Simulation summary

| compound | symmetry | case | functional | remark | result | experiment |
|---|---|---|---|---|---|---|
| AgAlS2 | R-3m | - | GW (G0W0@HSE06) | - | theoretical minimum direct energy gap 3.788 eV | AgAlS2 (I-42d): band gap 3.13 eV (single crystal, room-temperature gap) |
| Cd3Zn4Te7 | R3m | - | hybrid DFT (HSE06) | - | theoretical minimum direct energy gap 1.659 eV; directionally averaged hole effective mass (harmonic mean) 0.289 m_0 | - |
| RbLiZn3O4 | Cm | - | mBJ | - | theoretical minimum direct energy gap 3.391 eV | - |
| K4SeSO6 | P3m1 | (0001) in-plane biaxial strain of -2% | r2SCAN+D3(BJ) | - | theoretical minimum direct energy gap 4.928 eV | - |
| Mg2SeTe | I-42d | pressure: 3 GPa | HLE16 | - | theoretical minimum direct energy gap 3.715 eV | - |
| SnGe4Si7 | P3m1 | - | DFT (r2SCAN) | doubtful: the gap is so narrow that the bands may be crossed or inverted | theoretical minimum direct energy gap 0.361 eV | - |
| CaMg2Al2N4 | Cm | - | HSEsol | - | theoretical minimum direct energy gap 3.462 eV | - |
| Sr3CaBr8 | I4/mmm | +3% uniaxial strain along [001] | evGW0@PBEsol | - | theoretical minimum direct energy gap 5.971 eV | - |
| Y2AlN3 | Immm | +2.4% biaxial strain in (010), no Poisson relaxation | HISS | - | theoretical minimum direct energy gap 2.996 eV | - |
| BaCO3 | C2/m | - | r2SCAN+D3(BJ) | - | theoretical minimum direct energy gap 4.886 eV | - |
| Pb3CdSeTe3 | Amm2 | - | HISS | - | theoretical minimum direct energy gap 1.179 eV; directionally averaged hole effective mass (harmonic mean) 0.159 m_0; Voigt–Reuss–Hill shear modulus 16.48 GPa; isotropic Young's modulus in the Voigt–Reuss–Hill (VRH) scheme 41.49 GPa; isotropic Poisson ratio (VRH) 0.259; speed of sound (longitudinal, polycrystalline) 2.602 km s⁻¹ | - |
| wurtzite CdO | - | (10-10) in-plane biaxial strain of +1.5% | hybrid DFT (HSE06) | - | theoretical minimum direct energy gap 1.069 eV; total energy per atom referenced to zero strain 2.213 meV per atom; mean in-plane normal stress in the tension-positive convention 1.458 GPa | CdO (Fm-3m): smallest direct gap 2.29 eV (polycrystal, Burstein-shifted, degenerate n-type, 0.9-1.6e20 electrons per cm3, photocurrent quantum-yield spectra) |